Simulation summary

- MoN (molybdenum mononitride) (#194): DFT-r2SCAN average volume per atom 10.0 Å^3/atom; vs experimental value: MoN (P63mc): volume = 10.01 Å³/atom (diffraction)
- Fe3CoB3 (Pnma): DFT-r2SCAN net magnetization 1.10 Bohr magnetons per atom
- C5H4(001) surface (#11): r²SCAN+rVV10 surface energy per unit area 0.12 J/m2
- luzonite AlAs4Ga3: DFT-r2SCAN average volume per atom 22.8 Å^3/atom
- MnSbTi6 (#200): DFT-r2SCAN formation energy per atom -0.24 eV atom⁻¹
- Cd4Hg3I2Te6(11-21) surface (#156): DFT-r2SCAN (remark: perhaps lowered by a distortion) surface energy per unit area 0.20 J/m2
- IrO6Sc2Sr (#26): DFT-r2SCAN average volume per atom 12.5 Å^3/atom
- YIrTe (F-43m): r²SCAN+rVV10 formation energy per atom -1.00 eV atom⁻¹
- CoLaSi (#129): DFT-r2SCAN formation energy per atom -0.64 eV atom⁻¹
- Rh2S3 (dirhodium trisulfide) (#148): DFT-HSE06 theoretical minimum direct energy gap 0.96 eV; vs experimental value: Rh2S3 (orthorhombic, Pbcn): band gap = 0.8 eV (thermal gap)
- O6Tc2V (#136): r²SCAN+U formation energy per atom -2.01 eV atom⁻¹
- CuTe2Y(0001) surface (#156): DFT-r2SCAN (remark: may be polar) surface energy per unit area 0.28 J/m2